Calculated properties

compound, space group, system, functional, remark, result, measured
C12H14Cl2P2O8, P-1, -, rVV10, -, arithmetic mean of the Voigt and Reuss shear moduli 4.87 GPa; isotropic Young's modulus in the Voigt–Reuss–Hill (VRH) scheme 13.20 GPa; polycrystalline Poisson's ratio ν (Hill average) 0.355, -
NiNb2, Fmmm, Fmmm order, DFT (r2SCAN), -, a-axis lattice constant 3.557 angstrom; lattice constant b 4.191 angstrom; unit cell dimension c 12.38 angstrom; mass density 8.796 g/cm3; average nearest-neighbor distance 2.609 angstrom, -
Al6PSb5, Pmmm, at 1.5 GPa, hybrid DFT (HSE06), -, calculated band-gap energy 0.00 eV, -
Cd5FeZr6, Immm, -, OFR2, -, electronic DOS in a window of about ±0.4 eV centered on the Fermi energy 0.783 states/eV per atom, -
zirconium tritelluride, P4/nmm, -, DFT-PBEsol, -, cell volume per atom 27.7 Å3/atom, "ZrTe3 (P21/m): volume 28.95 Å³/atom (293 K, diffraction)"
LaGeTeO6, P312, -, WC, "doubtful: the average over energy may be far from the value at the Fermi level itself, and can even change the other way", electronic DOS in a window of about ±0.2 eV centered on the Fermi energy 0.501 states/eV per atom, -
LaPdGaSi, Cmcm, -, DFT (r2SCAN), -, frequency of the lowest Γ-point optical mode (negative values denote imaginary frequencies) 67.55 cm⁻¹, -
Cd2SeTe, P-4m2, -, DFT (LDA), -, aggregate shear-wave velocity VS 1.625 km/s; Debye temperature ΘD from the average sound velocity 174.4 K, -
Cd2Al, Immm, -, DFT (r2SCAN), -, electronic DOS in a window of about ±0.4 eV centered on the Fermi energy 0.338 states/eV per atom, -
PtY2, Pnma, +1% biaxial strain in the (100) plane, PET-MAD-S 1.6 (machine-learned potential), -, cell volume per atom 25.1 Å3/atom, -
Ga4CdSb4S, R3m, -, MACE-MPA-0 (machine-learned potential), -, arithmetic mean of the Voigt and Reuss shear moduli 22.77 GPa; isotropic Young's modulus in the Voigt–Reuss–Hill (VRH) scheme 58.94 GPa; elastic stiffness c11 84.47 GPa; elastic stiffness c12 33.02 GPa; elastic stiffness c13 25.33 GPa; elastic stiffness c33 94.12 GPa, -
CdMgSi2As4, I-4, -, r²SCANh, -, cell volume per atom 23.5 Å3/atom, -
Rh12ZrHfTi2, I4/mmm, -, PET-OMat-S (machine-learned potential), -, arithmetic mean of the Voigt and Reuss shear moduli 113.9 GPa; isotropic Young's modulus in the Voigt–Reuss–Hill (VRH) scheme 291.1 GPa; elastic stiffness c11 319.3 GPa; elastic stiffness c12 166.1 GPa; elastic stiffness c13 167.5 GPa; elastic stiffness c33 319.9 GPa, -
WNbTaZrS8, Cm, -, MS0, doubtful: it includes the strain energy of another functional's geometry, ΔHf -1.02 eV per atom, -
InNa2BO4, I-4, -, DFT-PBEsol, -, static dielectric constant κ 10.3, -
CuRh5Mn2, I4/mmm, -, mBEEF, not the ground state, magnetic moment per atom 0.11 μB per atom, -
MoZr4N5, R-3m, -, MACE-MPA-0 (machine-learned potential), -, frequency of the lowest Γ-point optical mode (negative values denote imaginary frequencies) 39.84 cm⁻¹, -
SeO2, P42/mbc, -3.6% uniaxial strain along [100], rev-vdW-DF2, -, "median optical excitation energy 6.201 eV; strain energy Es 1.539 meV per atom; uniaxial stress (+ tensile, − compressive) -0.739 GPa", -
In5P3Sb2, Imm2, +1.5% biaxial strain in the (001) plane, DFT-PBEsol, -, cell volume per atom 29.1 Å3/atom, -
Fe4Pt3Co, C2/m, -, HISS, -, electronic DOS in a window of about ±0.2 eV centered on the Fermi energy 0.191 states/eV per atom; spin polarization near the Fermi level -6.83 %; largest single-site spin moment (m_max) 3.387 μB, -
MgAsP, Pna21, -, DFT (r2SCAN), -, cell volume per atom 25.0 Å3/atom, -
TiMg6O8, Fm-3m, "+2% uniaxial strain along [001], other dimensions held", DFT-PBEsol, without LO-TO splitting, highest Γ-point phonon frequency 643 cm⁻¹, -
N-niobium pentoxide, -, -1% biaxial strain in the (001) plane, hybrid DFT (HSE06), doubtful: the result may have an error that comes from the set-up or the analysis, d_max from O to its first coordination shell 1.989 angstrom, -
Mn3STe2, Imm2, on the lattice of Zn3STe2, DFT-PBEsol, -, magnetic moment per atom 2.25 μB per atom, -
Al4InRh5, P4/mmm, -, DFT (LDA), -, ΔHf -0.97 eV per atom, -
Cu2SrO3, Cmmm, +1.2% shear strain between [001] and [010], hybrid DFT (HSE06), -, electronic DOS in a window of about ±0.2 eV centered on the Fermi energy 0.192 states/eV per atom, -
C6H18Cr2N12, R-3, +0.8% uniaxial strain along [1-100], rVV10, doubtful, orientationally averaged effective hole mass (harmonic average) 7.212 m_0, -
AuCoY2O6, R-3, -, RPA@r²SCAN, -, ΔHf -2.05 eV per atom, -
CaCoNiGe2, I-4m2, -3% biaxial strain in the (001) plane, PBEsol+DMFT, -, long-time d-shell moment in the paramagnet (maximum over sites) 0.274 μB; largest unscreened (instantaneous) d-shell local moment 1.409 μB; quasiparticle mass renormalisation 1.354, -
2H β-CuCNS, -, +3.38% shear strain between [0001] and [11-20], DFT (LDA), -, calculated minimum direct energy gap 2.003 eV, "CuCNS (rhombohedral beta-CuCNS, R3m): smallest direct gap 3.84 eV (film, UV-vis absorption)"
C7H9NO2S, P1, -, revM11, -, calculated minimum direct energy gap 10.57 eV, -
Ta4BaO6, P4/mmm, -, DFT (r2SCAN), -, bulk modulus B 220 GPa, -